Cr₃Fe₃GaBi in Pm, -3% uniaxial deformation along [100] | PBEsol (remark: doubtful) | d_max from Fe to its first coordination shell: 3.243 angstrom | average transverse strain: 2.031 %
ZnBi in Pbca, +3% biaxial strain in the (001) plane | PBEsol | electronic DOS in a window of about ±0.4 eV centered on the Fermi energy: 0.174 states/eV per atom | energy difference ΔE with respect to the unstrained lattice: 10.27 meV atom⁻¹ | direction-averaged in-plane stress σ_ip (positive for tension): 2.005 GPa
TaNb₃C₂N₂ in Cm | PET-OMat-S (machine-learned potential) | ΔE_f: -0.71 eV/atom
Cd3ZnO4 in Pmm2 | vdW-DF-cx | V/N: 14.6 A^3/atom
cinnabar-type HgSe in P3221 | PBE+D3(BJ) | C33: 56.07 GPa | C44: 19.25 GPa | Hill-averaged Poisson ratio: 0.287 [measured: HgSe (F-43m): Poisson's ratio = 0.361 (isotropic average of measured elastic constants)]
MoZrSe₄ in P-6m2 | LDA | lowest optical phonon frequency at Γ (imaginary shown as negative): 19.34 1/cm
RuCo2Si6 in P-3m1 | MACE-MPA-0 (machine-learned potential) | B_0: 173 GPa
beta-InSe, (0001) biaxial strain, ε = +1.5% | PBEsol+D3(BJ) | V/N: 28.7 A^3/atom
Fe in Fm-3m | SevenNet-l3i5 (machine-learned potential) | v_L (polycrystal): 4.971 km s⁻¹ | S-wave velocity of the polycrystalline material: 2.814 km s⁻¹ | Debye temperature from elastic constants: 423.3 K [measured: Fe (Im-3m): longitudinal speed of sound = 5.85 km/s (plate (bulk) velocity); Fe (phase not stated): transverse speed of sound = 3240 m/s, or 3.24 km/s (polycrystal, 293 K, isotropic, unbounded solid); Fe (α, Im-3m): Debye temperature = 467 K (bulk)]
HfPtS2Te2, sheet | PBE (remark: doubtful) | electron work function: 4.46 eV
CuAu-I ordered InGaAs₂ | LDA (remark: doubtful) | C13: 50.85 GPa | C33: 99.05 GPa | C44: 44.56 GPa
CuO in P4₂/mmc, (001) biaxial strain, ε = -1.5% | PBE | cell length a: 2.908 angstrom | cell parameter along the c axis: 5.217 angstrom | mass per unit volume: 5.987 g cm⁻³ | average nearest-neighbour interatomic distance: 1.953 angstrom | smallest first-neighbour distance of copper: 1.953 angstrom | d_max from Cu to its first coordination shell: 1.953 angstrom [measured: unstrained CuO (C2/c): density = 6.515 g/cm³ (single crystal, X-ray density, X-ray diffraction)]
SrTiSi2 in Pmc21 | PBEsol | ΔE_f: -0.34 eV/atom
Ga₂In₃P₃As₂ in Imm2 | HSE06@PBE | computed band gap: 0.76 eV
In₂GaAlN₄ in P3m1 | MACE-MPA-0 (machine-learned potential) | V/N: 13.6 A^3/atom
Au₂O₃ in Fdd2 | SevenNet-l3i5 (machine-learned potential) | V/N: 14.1 A^3/atom [measured: volume = 12.95 Å³/atom (diffraction)]
GaP in R-3m | PBE | cell length a: 3.883 angstrom | cell parameter along the c axis: 19.30 angstrom | mass per unit volume: 3.982 g cm⁻³ | average nearest-neighbour interatomic distance: 2.310 angstrom | smallest first-neighbour distance of gallium: 2.403 angstrom | d_max from Ga to its first coordination shell: 2.487 angstrom [measured: GaP (cubic -43m, F-43m): density = 4130 kg/m³]
Hg4Te2SeS in Cm | PET-OMAD-S (machine-learned potential) | ΔE_f: -0.05 eV/atom
Ga3AlN4 in Amm2, -1% uniaxial strain along [010] | PBEsol | cell length a: 3.157 angstrom | unit-cell parameter b: 6.256 angstrom | cell parameter along the c axis: 8.980 angstrom | mass per unit volume: 5.472 g cm⁻³ | average nearest-neighbour interatomic distance: 1.914 angstrom | smallest first-neighbour distance of aluminum: 1.893 angstrom
ZrTiSi₂ in Pmn2₁, (001) biaxial strain, ε = +1% | PBE | cell length a: 3.764 angstrom | unit-cell parameter b: 6.840 angstrom | cell parameter along the c axis: 5.157 angstrom | mass per unit volume: 4.884 g cm⁻³ | average nearest-neighbour interatomic distance: 2.557 angstrom | smallest first-neighbour distance of silicon: 2.457 angstrom
Zn₂SSe in P-4m2, -1.2% uniaxial deformation along [001] | PBE | cell length a: 3.972 angstrom | cell parameter along the c axis: 5.521 angstrom | mass per unit volume: 4.610 g cm⁻³ | average nearest-neighbour interatomic distance: 2.398 angstrom | smallest first-neighbour distance of selenium: 2.461 angstrom | d_max from Se to its first coordination shell: 2.461 angstrom
Pt₃Fe in C2/m | PET-OMat-S (machine-learned potential) (remark: not the ground state) | ΔE_f: -0.15 eV/atom [measured: Pt3Fe (Pm-3m): formation enthalpy = -82.6 kJ/mol (give or take 0.024)]
Co₇Si₄ in P-6m2, ferromagnetic (11-20) planes stacked antiferromagnetically | PBE | mass per unit volume: 6.989 g cm⁻³ | average nearest-neighbour interatomic distance: 2.289 angstrom
YSc₂InN₄ in I4/mmm | PBEsol (remark: without LO-TO splitting) | ω_max(Γ): 538 1/cm